Simulation summary

Within HSE06 hybrid DFT, an O-for-N substitution (O_N) in BN (No. 216) (charge 0, spin 1/2, about Td symmetry, nucleus: B with 4 N at 1.56 to 1.58 Å, 2.49 Å from the atom with the most spin, mean of 12 alike) (remark: this charge is never the stable one; may not be the lowest state of this charge; not fully relaxed; the cell is far too small for this state; in a test radical the isotropic part was over 25% off the all-electron value) is found to have a boron-11 hyperfine tensor eigenvalue closest to zero of -0.01 MHz, an intermediate-magnitude principal value of the ¹¹B hyperfine tensor of 0.14 MHz, a largest-magnitude principal value of the ¹¹B hyperfine tensor of 1.08 MHz and a core contribution to A_iso(¹¹B) of -0.35 MHz. Within RPBE, AuCu3-type YSn3 (Pm-3m) is found to have an a of 4.7708 Å. In the lab, it shows a = 4.667 Å (experimental value quoted from Kawashima et al.). an isolated neutral Ga–Ba atom pair (lowest state found, E(AB) − E(A) − E(B)) was studied in scalar-relativistic Hartree-Fock (remark: not checked against measurements), where its interaction energy ΔE_int at 1.3 Å equals 62.38 eV, its interaction energy ΔE_int at 1.4 Å equals 43.99 eV, its interaction energy ΔE_int at 1.5 Å equals 31.26 eV, its interaction energy ΔE_int at 1.6 Å equals 22.38 eV, its interaction energy ΔE_int at 1.8 Å equals 11.78 eV and its interaction energy ΔE_int at 2 Å equals 6.191 eV. an isolated neutral Ar–Mo atom pair (lowest state found, E(AB) − E(A) − E(B)) was studied in scalar-relativistic r2SCAN (remark: not checked against measurements), where its interaction energy ΔE_int at 0.6 Å equals 799.8 eV, its interaction energy ΔE_int at 0.7 Å equals 492.3 eV, its interaction energy ΔE_int at 0.8 Å equals 309.7 eV, its interaction energy ΔE_int at 0.9 Å equals 193.5 eV, its interaction energy ΔE_int at 1 Å equals 124.0 eV and its interaction energy ΔE_int at 1.1 Å equals 82.48 eV. Within RPBE on r2SCAN+rVV10 geometries, a short-circuited Rh(001)/BaTiO3(001)/Rh(001) capacitor with a tetragonal P4mm film (16 cation planes thick, ending in TiO2 below and BaO above, fcc Rh strained to fit the film, abrupt single-domain model, polarized toward the top interface) (remark: not checked against measurements) is found to have an internal electric field along the film normal (positive along the polarization) of 1.0 MV/cm. an adsorbed C6H6 layer on Si-terminated h-MoSi2(10-11) (surface cell area 1.78 nm²) was studied in rev-vdW-DF2 (remark: not checked against measurements), where its E_ads per adsorbate at 3.9 nm⁻² (average, negative = bound) equals -0.45 eV. Mo on Ge's site in GeSi3 (P-4m2) (an ordered alloy) was studied in r2SCAN meta-GGA, where its nearest-neighbor Mo-Si distance (charge state 0) equals 2.45 Å, its off-centre displacement of the Mo atom at charge 0 equals 0.05 Å, its nearest-neighbor Mo-Si distance (charge state -1) equals 2.41 Å and its off-centre displacement of the Mo atom at charge -1 equals 0.03 Å. Within PBE0-D3(BJ), gaseous IF5 is found to have a smallest I-F interatomic distance, central atom to ligand of 1.820 Å, a longest center-to-ligand I-F distance of 1.882 Å, a q(I) of the central atom, IAO of 2.84 e and a net Bader charge on the I center of 3.20 e. Within HSE06 on r2SCAN+rVV10 geometries, wurtzite AlN alloyed with Zn and V at 4.17% and 2.08% of the cation sites, respectively (σ = 0, single SQS configuration, Al45Zn2VN48) (remark: this method missed its lab check) is found to have a calculated energy gap (counting any defect levels) of 2.66 eV. an isolated neutral Zn–Tl atom pair (collision: head-on, energy: CM frame, electronic state: lowest found) was studied in scalar-relativistic r2SCAN (remark: not checked against measurements), where its minimum interatomic separation R_min in a collision at 300 eV equals 0.915 Å, its minimum interatomic separation R_min in a collision at 1000 eV equals 0.675 Å and its minimum interatomic separation R_min in a collision at 3000 eV equals 0.4975 Å. Within r2SCAN meta-GGA, an In atom (with a share of the trapped electrons; neighbours O at 2.09, 2.12 and 2.21 Å; nearest metal Ga at 2.56 Å; 6.19 Å from the defect) at interstitial H (charge -1; as a hydroxyl; nearest metals Zn at 2.3 Å, Ga at 2.4 Å, Zn at 2.9 Å, In at 2.9 Å and Ga at 3.0 Å) in amorphous In-Ga-Zn oxide (In:Ga:Zn = 1:2:1) (remark: not checked against measurements; a learned potential made the glass; metals trap two of the electrons, and in HSE06 such forms are almost never as stable as charge +1; includes a lasting rearrangement of the glass; without the cell's charged background, about 0.2 eV higher per unit of positive charge; with the core hole its sign may differ) is found to have an In 1s binding energy shift in the initial-state approximation, relative to the In mean in the pristine film of 0.28 eV and an initial-state chemical shift of the In 1s XPS binding energy from the same atom's defect-free value of 0.48 eV. Within r2SCAN+rVV10, 2H-MoSe2 (space group P63/mmc) with N replacing 2.08% of the Se atoms (6.7×10²⁰ cm⁻³) (bulk layered crystal, periodic array of neutral dopants, at the undoped r2SCAN+rVV10 lattice, site symmetry 3m) (remark: not checked against measurements) is found to have a ⟨dNN⟩ around N of 2.000 Å, a displacement of the N atom from its ideal lattice site of 0.76 Å, a magnetic moment per dopant atom of 0.64 μB and a mean undoped-host bond length at the substitution site of 2.530 Å. Within r2SCAN ΔSCF on r2SCAN+rVV10 geometries, a C atom (in C2H3O2; bonded to 3 H and C) of reacted acetic acid (split into C2H3O2 (on In) and H (on O)) on C-type (bixbyite) In2O3(111) without adsorbates (at a coverage of 0.56/nm²) (remark: not checked against measurements; other products may be lower) is found to have a C 1s binding energy shift relative to C bonded to 3 H and C in gas-phase AcOH of -0.84 eV, a C 1s BE shift due to initial-state effects (ref. C bound to 3 H and C in AcOH vapour) of 0.38 eV and a core-hole screening contribution to the C 1s binding energy shift with respect to C bound to 3 H and another C in gaseous AcOH of -1.22 eV. Within HSE06 on r2SCAN geometries, an O atom (bonded to 4 In at 2.10 to 2.31 Å) in amorphous In-Ga-Zn oxide (In:Ga:Zn = 4:1:1) (defect-free, quenched sample 2) (remark: such values missed their lab check; a learned potential made the glass; the sign means little, as η is near 1) is found to have a ¹⁷O quadrupole coupling C_Q (eQV_zz/h) of -2.44 MHz. The etch step (*Si)3Si• + C2F6(g) → (*Si)3SiF + CF3(CF2)(g) (the dangling bond taking F from C2F6) on Si(111) with one F on each top Si atom (1.15 nm² surface cell) was studied in transition-state theory on HSE06-D3(BJ)//r2SCAN+rVV10 with a ωB97M-V cluster correction (remark: r2SCAN+rVV10 missed its lab check on barriers; semilocal DFT tends to lower or remove radicals' barriers), where its common logarithm of the reaction frequency per free site in s⁻¹ at 25 °C, gas supplied at 1 Torr equals -17.8, its common logarithm of the reaction frequency per free site in s⁻¹ at 250 °C, gas supplied at 1 Torr equals -9.0, its common logarithm of the reaction frequency per free site in s⁻¹ at 600 °C, gas supplied at 1 Torr equals -4.1, its log10 of the first-order rate constant in s⁻¹ for reaction of the adsorbed reactant at 25 °C equals -9.3 and its log10 of the first-order rate constant in s⁻¹ for reaction of the adsorbed reactant at 250 °C equals 0.3. The H–N complex (H_i–N_O) in monoclinic HfO2 (No. 14) (0 charge state, on the oxygen site with 3 hafnium neighbors between 2.04 and 2.14 Å) was studied in r2SCAN meta-GGA (remark: such values missed their lab check), where its initial-state shift in O 1s core-electron binding energy (ΔCEBE) from its perfect-crystal value, for a single atom 2.4 Å from the defect center equals -0.02 eV, its initial-state O 1s core-level binding-energy shift relative to the perfect crystal (single atom 2.6 Å from the defect center, lower value of the 2 inequivalent sites at that distance) equals -0.11 eV, its initial-state O 1s core-level binding energy shift relative to the pristine crystal for an atom 2.6 Å from the defect center (higher value of 2 inequivalent site types at that distance) equals 0.00 eV, its initial-state O 1s core-level binding-energy shift relative to the perfect crystal, averaged over 2 atoms 2.7 Å from the defect center equals -0.07 eV, its initial-state shift in O 1s core-electron binding energy (ΔCEBE) from its perfect-crystal value, for a single atom 2.9 Å from the defect center equals -0.01 eV and its initial-state shift in O 1s core-electron binding energy (ΔCEBE) from its perfect-crystal value, for a single atom 3.0 Å from the defect center equals 0.02 eV.